First-principles data

cubic calcium fluoride / GGA-PBEsol / Voigt–Reuss–Hill shear modulus: 42.19 GPa / Hill-averaged Young's modulus: 108.9 GPa / stiffness matrix element C11: 166.6 GPa / stiffness matrix element C12: 46.89 GPa / stiffness matrix element C44: 33.29 GPa / Voigt-Reuss-Hill Poisson ratio ν_VRH: 0.291 [experiment: shear modulus = 42.4 GPa (fluorite, 298 K, isotropic average), Young's modulus = 111 GPa (polycrystal, conventional grain size), C11 = 164.2 GPa (298 K, adiabatic), C12 = 44.62 GPa (single crystal, 295.5 K), C44 = 34.7 GPa (fluorite, single crystal, 293 K, ultrasonic), Poisson's ratio = 0.28 (single crystal, typical value)]
tetragonal Cu5InGe (P4/mmm) / GGA-PBEsol / volume per atom: 14 A^3/atom
monoclinic ordered ZnSe0.75Te0.25 (Cm) / HSE / calculated band gap Eg: 1.9 eV
Cu2Al2SeS3 (Pm) / optPBE-vdW / volume per atom: 25 A^3/atom
orthorhombic V3CrW2 (Amm2) / r²SCAN / calculated density: 11.54 g/cm³ / mean distance to the closest neighbouring atom: 2.587 Å / cell parameter a: 4.260 Å / unit-cell parameter b: 4.278 Å / lattice parameter c: 9.041 Å / mean nearest-neighbour (NN) distance of vanadium for a coordination number of 8: 2.608 Å
cubic boron phosphide, ε_[001] = -2.4%, uniaxial / PET-MAD-S 1.6 (machine-learned potential) / volume per atom: 12 A^3/atom [experiment: unstrained BP (F-43m): volume = 11.68 Å³/atom (diffraction)]
tetragonal Sc2TiAlN (P4/mmm) / r²SCAN / 300 K lattice-scattering resistivity in the basal plane: 34.55 micro-ohm cm / phonon-limited resistivity along the c axis at 300 K: 36.30 micro-ohm cm / electron-phonon coupling constant λ: 0.411 / 300 K electron mean free path: 4.047 nm
monoclinic tungsten trioxide (P21/c) / PET-MAD-S 1.6 (machine-learned potential) (remark: doubtful: this method may have relaxed the cell to another structure than the given one; without LO-TO splitting) / highest Γ-point phonon frequency: 1028 cm⁻¹
orthorhombic B3AlP3As (Amm2), at a pressure of 1.5 GPa / SevenNet-l3i5 (machine-learned potential) / min. optical phonon freq. at Γ (imag. as negative): 87.96 cm⁻¹
tetragonal RbNaMg2P2 (P4mm) / r2SCAN+D4 / static dielectric constant κ: 12
trigonal ZrPtSSe3 (P3m1) / DFT-LDA / volume per atom: 21 A^3/atom
HfTi3Si2C6 (P3m1) / r²SCAN / ΔEf: -0.3 eV/atom
CdI2-type silicon disulfide, +3.6% shear, axes [11-20] and [0001] / DFT-LDA / strain energy per atom: 0.862 meV/atom / shear component of the stress tensor: 0.430 GPa
Al6PAs4Sb (P3m1) / HISS / volume per atom: 23 A^3/atom
orthorhombic ordered Sn0.125Ge0.25Si0.625 (Pmm2) / GGA-PBEsol / min. optical phonon freq. at Γ (imag. as negative): 65.98 cm⁻¹
hexagonal ordered GaTe0.5S0.5 (P63mc), biaxially strained by +2.4% in the (0001) plane / MACE-MPA-0+D3(BJ) (machine-learned potential) / min. optical phonon freq. at Γ (imag. as negative): 21.87 cm⁻¹
cubic ScZrCo4 (F-43m) / r2SCAN+rVV10 / volume per atom: 13 A^3/atom
Hf4GeC3 (Pm-3m) / HSE (remark: doubtful: it includes the strain energy of another functional's geometry) / energy relative to the composition-weighted average of HfC and HfGe in their Fm-3m forms: 420.5 meV/atom
rock-salt BaTe (Fm-3m), -0.75% biaxial strain in the (001) plane / PET-MAD-S 1.6+D3(BJ) (machine-learned potential) / volume per atom: 42 A^3/atom [experiment: unstrained BaTe (Fm-3m): volume = 42.62 Å³/atom (diffraction)]
cubic Be4IrAl (F-43m) / AM05 / volume per atom: 9 A^3/atom
monoclinic Cu2AlInW4O16 (C2) / r²SCAN / hole eff. mass (directional harmonic avg.): 2.729 m₀ / maximum zone-centre phonon frequency ω_max of the modelled cell: 886.5 cm⁻¹ / energy relative to the composition-weighted average of CuInW2O8 and CuAlW2O8 in their C2/c forms: 14.30 meV/atom
rhombohedral Ta2AlC (R3m), using the V2AlC cell parameters / WC / average DOS within approximately ±0.2 eV of the Fermi level: 0.244 states/eV per atom / average vF: 6.957 10⁵ m/s
orthorhombic Sc3VO4Br4 (Fmm2), at a pressure of 6 GPa / r2SCAN+D3(BJ) / longest center-to-vertex distance in the V coordination polyhedron: 2.115 Å / relative volume variation: -10.47 %
orthorhombic ordered In0.25Ga0.75P (Amm2) / MS-B86bl (remark: doubtful: it includes the strain energy of another functional's geometry) / ΔEf: -0.3 eV/atom
BaAuGe3 (I4mm) / GGA-PBEsol / calculated band gap Eg: 0.0 eV
FrRbCu2Te2 (C2/m) / HSEsol / volume per atom: 32 A^3/atom
orthorhombic Y2Fe2Ga (Immm) / HSE (remark: doubtful; without LO-TO splitting) / highest Γ-point phonon frequency: 246 cm⁻¹
Sc3YAl2N6 (P-3m1) / r²SCAN / calculated density: 4.593 g/cm³ / mean distance to the closest neighbouring atom: 2.193 Å / cell parameter a: 3.140 Å / lattice parameter c: 15.31 Å / Y-site bond length averaged over the 6 nearest neighbours: 2.341 Å
tetragonal SrNiRuGe2 (I-4m2), biaxially strained by -3% in the (001) plane / rMS-RPBEl / average DOS within approximately ±0.2 eV of the Fermi level: 0.322 states/eV per atom / strain energy per atom: 18.49 meV/atom / average of the two in-plane principal stresses (tension taken as positive): -5.025 GPa
monoclinic Ag2ZnSnS3Se (Cm) / vdW-DF3-opt1 / ΔEf: -0.4 eV/atom
Ga4B2N4AsP (Cm) / BLYP+D3(BJ) / calculated band gap Eg: 1.2 eV
hexagonal LiIBr2 (P63/mmc) / BEEF-vdW / hole eff. mass (directional harmonic avg.): 1.324 m₀ / stiffness matrix element C11: 20.36 GPa / stiffness matrix element C12: 8.32 GPa / stiffness matrix element C13: 9.10 GPa / stiffness matrix element C33: 80.58 GPa